double perovskite LiLa2RuO6 by PBE (remark: not the ground state) → maximum spin magnetic moment on a single atom 1.476 Bohr magnetons; vs expt.: ordered moment = 2.2 μB (for Ru, give or take 0.2, by neutron diffraction)
KTiPBr (11-20) [R3m], 5.7-Å-thick slab by PBEsol (remark: doubtful: the cells may differ in a second way, such as a distortion that only some of them made, so their differences needn't come from the stated change) → maximum spin magnetic moment on a single atom 0.328 Bohr magnetons